r²SCAN gives SrCaPd2 [P4/mmm] an unscreened free-carrier plasma energy ħω_p of 3.54 eV, a lowest unscreened intraband plasma energy over electric-field directions of 3.19 eV, a lowest-energy plasmon of 9.55 eV, a Q_LSP (−ε′/ε″) at 633 nm of 0.97, an absorptance averaged over the solar spectrum in the opaque limit of 37 % and a visible transmittance T_vis at a film thickness of 10 nm of 44 %. r²SCAN gives silicon(IV) oxide [C2/m] a modulus of rigidity of 19.3 GPa, an elastic modulus of 49.5 GPa, a Poisson coefficient of 0.29, a mass per unit volume of 1.68 g cm⁻³, a bulk modulus under hydrostatic loading of 35.7 GPa and a universal anisotropy index A^U of 2.1. In the lab, SiO2 (amorphous) shows a Poisson's ratio of 0.17. In the lab, SiO2 (amorphous, fused silica) shows a Young's modulus of 72 GPa (298 K). In the lab, SiO2 (amorphous, vitreous) shows a shear modulus of 31 GPa (298 K). In the lab, SiO2 (hexagonal quartz-like) shows a density of 2.65 g/cm³. In the lab, SiO2 (phase not stated) shows a bulk modulus of 37.8 GPa (298 K, crystalline, molar volume 22.69 cm3). r²SCAN gives VCr2B4 [Immm] a volume dependence of the magnetic moment, ∂ln m/∂ln V of 6.66 and a bulk modulus under hydrostatic loading of 223 GPa. r²SCAN predicts that Sc3Pt2CuIn3 [P-62m] has an intensity reflection coefficient at 450 nm of 47 %, an intensity reflection coefficient at 550 nm of 57 %, an intensity reflection coefficient at 633 nm of 57 % and an intensity reflection coefficient at 650 nm of 58 %. r²SCAN predicts that LaNiIn5 [P4/mmm] has a 5s-projected electron count per In site in the occupied bands of 1.1, a mean energy of the filled indium 5s states measured from the Fermi level of -5.55 eV, a 5p-projected electron count per In site in the occupied bands of 1.9 and a mean energy of the filled indium 5p states measured from the Fermi level of -3.07 eV. r²SCAN gives Pd5Si [C2/m] an intensity reflection coefficient at 450 nm of 51 %, an intensity reflection coefficient at 550 nm of 56 %, an intensity reflection coefficient at 633 nm of 61 % and an intensity reflection coefficient at 650 nm of 62 %. r2SCAN+rVV10 predicts that the 121Sb Mössbauer spectrum of Ba2Pd2Sb [C2/c] has an antimony isomer shift referenced to InSb of 1.28 mm/s, a Mössbauer quadrupole coupling of antimony of -6.06 mm/s, an EFG tensor eigenvalue Vzz for Sb of 13.8 ×10²¹ V/m² and a ηQ(Sb) of 0.43. r2SCAN+rVV10 predicts that the 121Sb Mössbauer spectrum of SrIrSb [C2/m] has an antimony isomer shift referenced to InSb of 1.09 mm/s, a Mössbauer quadrupole coupling of antimony of -9.55 mm/s, an EFG tensor eigenvalue Vzz for Sb of 21.8 ×10²¹ V/m² and a ηQ(Sb) of 0.26. r²SCAN predicts that Sc2CoSi [Amm2] has a maximum spin moment within an atomic sphere of 1.27 μB. r²SCAN gives HfNbSn4 [I4/mcm] an E_f of -0.14 eV/atom. r2SCAN+rVV10 gives RbKCu4P2 [I-4m2] an effective hole mass parallel to the ab plane of 0.41 m_0 and an effective hole mass along the crystallographic c axis of 1.4 m_0. r²SCAN predicts that K4(H3AsO4)(HSO4)2(SO4) [P-1] has a mean Bader basin volume V_Bader of K of 19.8 Å3, a mean Bader basin volume V_Bader of H of 1.3 Å3, a mean Bader basin volume V_Bader of As of 8.0 Å3, a mean Bader basin volume V_Bader of S of 3.6 Å3 and a mean Bader basin volume V_Bader of O of 17.8 Å3. r2SCAN+rVV10 predicts that Ni3Te4 [R-3m] has a DOS at the Fermi level (SOC included) of 0.50 per eV per atom. r²SCAN predicts that MgPd5Si2 [Immm] has an intensity reflection coefficient at 450 nm of 57 %, an intensity reflection coefficient at 550 nm of 57 %, an intensity reflection coefficient at 633 nm of 57 % and an intensity reflection coefficient at 650 nm of 58 %. r²SCAN gives AgCu(BF4)2 [P-3m1] a distance between the nearest boron and fluorine atoms of 1.39 Å, a distance between the nearest copper and fluorine atoms of 2.23 Å and a distance between the nearest silver and fluorine atoms of 2.55 Å. r²SCAN predicts that Ta4Nb2Sn3C3 [C2/c] has a mean Bader basin volume V_Bader of Ta of 13.9 Å3, a mean Bader basin volume V_Bader of Nb of 13.8 Å3, a mean Bader basin volume V_Bader of Sn of 23.7 Å3 and a mean Bader basin volume V_Bader of C of 11.5 Å3. r²SCAN predicts that NbMo2Cr [F-43m] has a modulus of rigidity of 90.9 GPa, an elastic modulus of 239 GPa, a Poisson coefficient of 0.32, a mass per unit volume of 9.17 g cm⁻³, a bulk modulus under hydrostatic loading of 218 GPa and a universal anisotropy index A^U of 0.71. r2SCAN+rVV10 predicts that C12H8Cu2N4S3 [P2/c] has an E_f of 0.07 eV/atom. r²SCAN gives Pd2Cu5Al [Pbam] a L* of 83, an a* value of 2, a CIE b* of 6 and a C* (CIELAB color) of 7. r2SCAN+rVV10 gives C8H21O4PS [P-1] a hole effective mass along a direction 17° from [110] of 31 m_0. r²SCAN gives Hf6CO [C2/m] an ε′(633 nm) of 0.64 and an imaginary permittivity ε″ at 633 nm of 20. r2SCAN+U predicts that Sr2LaMoO6 [C2/m] has an energy above the ground-state hull of 56 meV/atom and a mass per unit volume of 5.59 g cm⁻³. r²SCAN predicts that MgPtZn4 [F-43m] has an intensity reflection coefficient at 450 nm of 63 %, an intensity reflection coefficient at 550 nm of 59 %, an intensity reflection coefficient at 633 nm of 56 % and an intensity reflection coefficient at 650 nm of 57 %. r2SCAN+rVV10 gives the 119Sn Mössbauer spectrum of Rb2AgSnBr5 [Cmc21] a Sn isomer shift relative to CaSnO3 or SnO2 of 4.22 mm/s, an electric quadrupole splitting at the tin nucleus of -0.23 mm/s, an EFG tensor eigenvalue Vzz for Sn of 2.44 ×10²¹ V/m² and a ηQ(Sn) of 0.94. r²SCAN gives Zn3Al13 [Amm2] a spectral width of the hyperbolic regime of 0.00 eV and an interband ε2 averaged over 800–2500 nm of 46. r2SCAN+rVV10 predicts that C11H13N5O4 [P21] has a cell volume per atom of 8.8 Å^3/atom. HSE06 gives Rb2CeU2Se6 [C2/m] a theoretical direct band gap of 0.83 eV. r²SCAN gives Y8C3Te2 [C2/m] a total spin magnetic moment with spin-orbit coupling of 2.55 μB per formula unit. r²SCAN gives CaCu2Al4 [Pnma] a theoretical VBM–CBM gap of 0.00 eV. r²SCAN gives BaPt5Ge3 [Cmcm] an absorption cross section per unit volume of a small sphere in water from 400 to 700 nm of 17 μm²/μm³ and an absorption cross section per unit volume of a small sphere in water from 700 to 1350 nm of 5.5 μm²/μm³. r2SCAN+U gives La3Ni2O7 [Cmcm] a volume dependence of the magnetic moment, ∂ln m/∂ln V of 0.52 and a bulk modulus under hydrostatic loading of 154 GPa. When it is measured, the bulk modulus is 143.6 GPa (bilayer Ruddlesden-Popper (2222), single crystal, high-pressure single-crystal XRD). r2SCAN+rVV10 gives CH4LiO3P [P21/c] a m*_DOS,h of 8.7 m_0, a VB effective density of states at 300 K of 6.5e+20 cm^-3 and a VB1–VB2 splitting of 0.00 eV.